At the PBE level, CoGe [R-3m] (+0.5% biaxial strain in the (11-20) plane) shows a magnetic moment of 0.15 μB per atom.
At the PBE level, Mn3AgN [P-4m2] (-1.5% biaxial strain in (001), no Poisson relaxation) shows a magnetic moment of 0.00 μB per atom.
According to LDA (VWN), a two-dimensional structure of CrCl3 has a magnetic moment of 0.75 μB per atom.
According to LAK, FeCoPdCu [Pmmm] has a magnetic moment of 1.34 μB per atom.
At the PBE level, CaFe4Al8 [Fmm2] shows a magnetic moment of 0.00 μB per atom.
At the PBE+D3(BJ) level, WVS4 [P-3m1] shows a magnetic moment of 0.13 μB per atom.
According to WC, Cs2NiO2 [I4/mmm] (constrained to the Rb2NiO2 lattice) has a magnetic moment of 0.40 μB per atom.
At the HSE06 level, Th2FeS5 [C2/c] (ferromagnetic (001) planes stacked antiferromagnetically) shows a magnetic moment of 0.00 μB per atom.
According to MS2, Na2KCrF6 [Fm-3m] has a magnetic moment of 0.30 μB per atom.
At the PBE level, MgCuMn4O8 [F-43m] shows a magnetic moment of 0.65 μB per atom.
At the PBE level, PtSnReS6 [P3m1] shows a magnetic moment of 0.09 μB per atom.
At the LDA level, Cr2Se3 [R-3] (+1.5% uniaxial strain along [0001]) shows a magnetic moment of 0.00 μB per atom.
At the revPBE level, a two-dimensional structure of VSSe (constrained to the MoSSe lattice) shows a magnetic moment of 0.30 μB per atom.
According to MS2, TiAlO3 [R3c] has a magnetic moment of 0.20 μB per atom.
According to PBE, Ir2CoAl3 [C2/m] (+1.2% [010] uniaxial strain) has a magnetic moment of 0.02 μB per atom.
According to PBE, CaIrO3 [Cmcm] (P = 8 GPa) (remark: doubtful) has a magnetic moment of 0.11 μB per atom. Measurements on CaIrO3 (Cmcm) at ambient pressure find a saturation moment per atom of 0.008 μB (polycrystal, 5 K, SQUID magnetometry).
At the LDA level, Fe3Co4PtPd4 [Pmm2] shows a magnetic moment of 1.40 μB per atom.
According to PBE+U, Ba6Mn5O15 [R3] has a magnetic moment of 0.19 μB per atom.
At the PBEsol level, LaCrGe3 [P63/mmc] (-1% isotropic strain within the (0001) plane) shows a magnetic moment of 0.24 μB per atom. Experimentally, unstrained LaCrGe3 (hexagonal, P63/mmc) has a saturation moment per atom of 0.25 μB.
According to PBEsol, MnAs [P63/mmc] (on the lattice of MnSb) has a magnetic moment of 1.68 μB per atom. Experimentally, unstrained MnAs (phase not stated) has a saturation moment per atom of 1.7 μB (low-temperature saturation value).
At the r²SCAN+rVV10 level, MnS2 [Fd-3m] (ferromagnetic (001) planes stacked antiferromagnetically) shows a magnetic moment of 0.00 μB per atom.
According to r2SCAN, LiFeSb2O7 [C2] has a magnetic moment of 0.00 μB per atom.
According to PBEsol, NiAs-type CrTe [P63/mmc] (+5.4% shear strain between [1-100] and [0001]) has a magnetic moment of 1.91 μB per atom. When unstrained CrTe (P63/mmc) is measured, the saturation moment per atom is 1.25 μB.
At the revPBE level, TiV3O8 [P2/m] (-0.75% isotropic strain within the (001) plane) shows a magnetic moment of 0.25 μB per atom.
At the SCAN level, CeAg2Ga2 [I4/mmm] shows a magnetic moment of 0.19 μB per atom.
According to PBEsol, GdNi5 [P6/mmm] (+1.5% [11-20] uniaxial strain) has a magnetic moment of 1.37 μB per atom. In experiments on unstrained GdNi5 (P6/mmm), the saturation moment per atom is 1.033 μB.
At the PBEsol level, Ni12LiAl3 [P4/mmm] shows a magnetic moment of 0.24 μB per atom.
At the PBE level, La2RuAlO6 [Fm-3m] shows a magnetic moment of 0.09 μB per atom.
At the rev-vdW-DF2 level, bunsenite (NiO) (-1.5% isotropic strain within the (001) plane) (remark: not the ground state) shows a magnetic moment of 0.54 μB per atom.
At the PBE level, AuCrS2 [P-3m1] shows a magnetic moment of 0.75 μB per atom.
According to PBEsol, LiVF3 [R-3] (-4.5% biaxial strain in (0001), no Poisson relaxation) has a magnetic moment of 0.00 μB per atom.
According to PBE, Fe2Co2Ni [C2/m] (P = 5 GPa) has a magnetic moment of 1.80 μB per atom.